First-principles data

MACE-MPA-0 (machine-learned potential) predicts that Al2LuLaO6 (P-3m1, No. 164) has an incompressibility of 151 GPa.
DFT-LDA gives In2PAs (P3m1, No. 156) a lowest zone-center optical phonon frequency (negative if imaginary) of 43.67 cm^-1.
DFT-LDA gives VLaLiAs2 (Pmmm, No. 47) (no spin) a D(E) averaged from about 0.4 eV below to about 0.4 eV above E_F of 0.882 states/eV per atom and an energy difference E − E_FM (reference initialized as FM) of 90.24 meV per V atom.
rVV10 predicts that WMoSi4 (Cmme) (+1% biaxial strain in the (010) plane) has a computed E_g of 0.0 eV.
PBE+D3(BJ) predicts that beta-Ge3N4 (remark: doubtful: it includes the strain energy of another functional's geometry) has an E_f of -0.1 eV atom⁻¹. Experiment gives Ge3N4 (phase not stated) a formation enthalpy of -15.1 kcal/mol (298 K).
DFT (PBEsol) gives Ga4Fe6Li (R-3m, No. 166) (-1.5% biaxial strain in the (0001) plane) a net spin moment of 1.0 μB per atom.
HSE06+D4 predicts that Ga4P3Sb (R3m, No. 160) (on the lattice of In4P3Sb) has a computed E_g of 0.0 eV.
PET-OMat-S (machine-learned potential) gives Pd3Pt4CoSi8 (Pm, No. 6) (+1.2% uniaxial strain along [100]) an energy relative to the unstrained structure of 0.750 meV/atom and a longitudinal stress in uniaxial tension (+) or compression (−) of 1.387 GPa.
PBE+D3(BJ) predicts that Al2SeS (P-3m1, No. 164) has a density of 2.984 g/cm3, a mean distance to the closest neighbouring atom of 2.382 Å, an a-axis lattice constant of 3.637 Å, a unit-cell edge length c of 16.03 Å and a mean distance d_avg of the 4 nearest atoms from the Al site of 2.429 Å.
DFT (r2SCAN) predicts that Ga3AsSb2 (Imm2, No. 44) (remark: without LO-TO splitting) has a highest phonon wavenumber at q = 0 (without LO–TO splitting) of 254 cm^-1.
DFT (PBE) predicts that a 2D sheet of TlI (+1% biaxial strain in its plane) has an electron effective mass of 0.30 m_e.
DFT (r2SCAN) gives Li5F3Cl2 (R-3m, No. 166) (at 3 GPa) an a-axis lattice constant of 3.146 Å, a unit-cell edge length c of 37.47 Å, a density of 2.522 g/cm3, a mean distance to the closest neighbouring atom of 2.158 Å, a shortest Cl–neighbor distance in the first coordination shell of 2.372 Å and a first-shell Cl bond distance (max.) of 2.372 Å.
DFT-LDA predicts that InTeCl (P63mc) has a computed E_g (direct) of 0.639 eV.
DFT (PBEsol) gives MoNi (P-6m2, No. 187) an E_f of 0.1 eV atom⁻¹.
DFT (PBE) predicts that CdGeNBi (P3m1, No. 156) has a density of 6.980 g/cm3, a mean distance to the closest neighbouring atom of 2.208 Å, an a-axis lattice constant of 4.028 Å, a unit-cell edge length c of 6.907 Å and a mean distance d_avg of the 4 nearest atoms from the Bi site of 2.838 Å.
DFT (PBE) predicts that inverse perovskite InLa3N has a volume of 27 Å^3/atom. As measured, InLa3N (Pm-3m) has a volume of 26.96 Å³/atom (diffraction).
TPSS predicts that cubic Mg2Si (on the lattice of Mg2Ge) has a lowest zone-center optical phonon frequency (negative if imaginary) of 252.7 cm^-1.
HSE06@PBE gives Cs4ClBr3 (Cmmm, No. 65) (-1.5% biaxial strain in the (001) plane) a computed E_g of 5.6 eV.
TPSS gives orthorhombic MgGeN2 (Pna21, No. 33) (-1.5% biaxial strain in the (001) plane) an electron effective mass of 0.23 m_e.
PBE+D3 gives demicheleite-(I) (BiSI) (Pnma) a computed E_g (direct) of 1.771 eV. Measurements on it find a smallest direct gap of 1.63 eV (room-temperature photoluminescence peak).
DFT (PBE) gives MoNbN2 (P-3m1, No. 164) a volume of 10 Å^3/atom.
EAM (force field) gives CoPd2Au2Cu (Pm) (remark: without LO-TO splitting) a highest phonon wavenumber at q = 0 (without LO–TO splitting) of 219 cm^-1.
GW (G0W0 from PBE) predicts that hexagonal La2O3 (P-3m1) (+2% biaxial strain in the (0001) plane) has a computed E_g (direct) of 5.267 eV. In experiments on La2O3 (C-form, Ia-3), the optical gap is 5.6 eV (film, onset of strong absorption, UV absorption edge).
DFT (PBE) gives Hf3VC2N2 (P3m1) (remark: doubtful: it includes the strain energy of another functional's geometry) an E_f of -0.6 eV atom⁻¹.
DFT (PBE) predicts that thiospinel CoNi2S4 (Fd-3m) (-1% biaxial strain in the (100) plane) has a density of 4.927 g/cm3, a mean distance to the closest neighbouring atom of 2.172 Å, a shortest Co–neighbor distance in the first coordination shell of 2.129 Å, a first-shell Co bond distance (max.) of 2.134 Å and an out-of-plane strain ε_⊥ for the (100) orientation of 0.979 %.
hybrid DFT (HSE06) gives a sheet of ZrSnS4 a computed E_g of 1.1 eV.
DFT (PBEsol) predicts that Sn2STe (P4/mmm) (at 0.5 GPa) (remark: without LO-TO splitting) has a highest phonon wavenumber at q = 0 (without LO–TO splitting) of 118 cm^-1.
DFT (PBEsol) gives InAlO3 (R32) (+2.25% uniaxial strain along [1-100]) an energy relative to the unstrained structure of 3.957 meV/atom and a longitudinal stress in uniaxial tension (+) or compression (−) of 5.458 GPa.
DFT (r2SCAN) gives VNa2O3 (Cmc21, No. 36) a net spin moment of 0.2 μB per atom.
DFT-LDA predicts that Zr2SnBaO6 (Pmm2, No. 25) has an E_f of -3.2 eV atom⁻¹.
GW (G0W0 from PBE) gives CaCsH3 (Pm-3m, No. 221) (+1% biaxial strain in the (111) plane) a computed E_g of 5.4 eV.
DFT (PBE) gives wurtzite LiCl a lowest zone-center optical phonon frequency (negative if imaginary) of 74.97 cm^-1, a mean electronic dielectric constant ε_∞ of 2.457, a long-wavelength refractive index n_∞ averaged over polarisation directions of 1.568 and a birefringence Δn (n_e − n_o) of 0.010. When LiCl (Fm-3m) is measured, the refractive index is 1.662 (at 589.3 nm, immersion method). When LiCl (NaCl type, Fm-3m) is measured, the electronic permittivity is 2.7 (infrared reflectivity oscillator fit).